Simulation summary

SevenNet-0 (machine-learned potential) predicts that SnZnO2 (space group I-42d) (remark: without LO-TO splitting) has a maximum zone-center phonon frequency (no LO-TO splitting) of 471 cm^-1. DFT (PBEsol) predicts that cubic InAu2Ti (space group Fm-3m, no. 225) (remark: without LO-TO splitting) has a maximum zone-center phonon frequency (no LO-TO splitting) of 149 cm^-1. PET-MAD-S 1.6 (machine-learned potential) gives trigonal V2TaCN2 (space group P3m1, no. 156) (remark: without LO-TO splitting) a maximum zone-center phonon frequency (no LO-TO splitting) of 723 cm^-1. SevenNet-l3i5 (machine-learned potential) predicts that tetragonal Ti3SiCN3 (space group P4mm, no. 99) (remark: without LO-TO splitting) has a maximum zone-center phonon frequency (no LO-TO splitting) of 764 cm^-1. DFT (PBEsol) gives orthorhombic Sr2Si (distrontium silicide) (space group Pnma, no. 62) (remark: without LO-TO splitting) a maximum zone-center phonon frequency (no LO-TO splitting) of 231 cm^-1. MEAM (force field) gives wurtzite aluminum nitride (under an applied pressure of 8 GPa) (remark: without LO-TO splitting) a maximum zone-center phonon frequency (no LO-TO splitting) of 856 cm^-1. Experimentally, AlN (F-43m) has a highest zone-centre phonon of 646 cm⁻¹ (film, infrared spectroscopic ellipsometry). DFT (PBEsol) predicts that tetragonal AlIn2NAs2 (space group I-4m2, no. 119) (remark: without LO-TO splitting) has a maximum zone-center phonon frequency (no LO-TO splitting) of 418 cm^-1. MACE-MPA-0 (machine-learned potential) predicts that hexagonal SnBiAu2 (space group P-6m2, no. 187) (remark: without LO-TO splitting) has a maximum zone-center phonon frequency (no LO-TO splitting) of 134 cm^-1.